Simulation summary

Compound, Symmetry, Case, Functional, Remark, Result, experiment
kesterite copper zinc tin sulphide, -, -1.6% biaxial strain in the (001) plane, GGA-PBEsol, -, atomic volume 19.3 Å³/atom, "unstrained Cu2ZnSnS4 (I-4): volume 20.02 Å³/atom (293 K, diffraction)"
cubic YZrPt4, "F-43m, cubic", at 15 GPa, r²SCAN, -, electronic density of states near the Fermi level (within about 0.2 eV) 0.550 states/eV per atom, -
orthorhombic TaVN2, "Amm2, orthorhombic", -0.8% biaxial strain in the (001) plane, GGA-PBE, -, electronic density of states near the Fermi level (within about 0.2 eV) 0.108 states/eV per atom; E_strain 3.118 meV per atom; half-trace of the in-plane stress tensor (compression negative) -6.150 GPa, -
monoclinic Cd2ZnCl6, "C2/m, monoclinic", -, r2SCAN+D3(BJ), -, calculated minimum direct band gap 4.421 eV, -
ScGa2BP4, Pm, -, GGA-PBE, -, hole effective mass mh* harmonically averaged over directions 0.701 mₑ, -
CdCoSe2, R3m, -, PET-OMat-S (machine-learned potential), -, stiffness matrix element C44 15.45 GPa; νH 0.347; polycrystalline longitudinal elastic wave velocity vl 3.668 km/s; transverse sound velocity vt of the polycrystalline aggregate 1.773 km/s; elastic Debye temperature θD 202.1 K, -
monoclinic Bi4AsO4I, "C2/m, monoclinic", -, r²SCAN, -, atomic volume 20.4 Å³/atom, -
Sn3Se4S2, -, freestanding sheet, GGA-PBEsol, doubtful, me* 0.33 mₑ, -
fluorite-type iridium(IV) oxide, -, -, GGA-PBEsol, -, electronic density of states near the Fermi level (within about 0.2 eV) 0.458 states/eV per atom; average Fermi velocity 4.699 10⁵ m/s, -
monoclinic SnSi3O8, "P2/m, monoclinic", +1.5% uniaxial strain along [001], GGA-PBEsol, -, a-axis length 4.279 Å; b lattice parameter 2.808 Å; unit-cell parameter c 8.906 Å; density ρ 5.134 g/cm3; average distance from each atom to its closest neighbor 1.819 Å; shortest Sn–X distance (X in the first shell) 1.992 Å, -
InGaP2, P3m1, -, GGA-PBEsol, without LO-TO splitting, highest Γ-point phonon frequency 353 cm^-1, "InGaP2 (alloy, F-43m): highest zone-centre phonon 372 cm⁻¹ (infrared transmission)"
WMo3O12, -, "freestanding sheet, +2% biaxial strain in its plane", HSE06@PBE, -, calculated minimum direct band gap 4.440 eV, -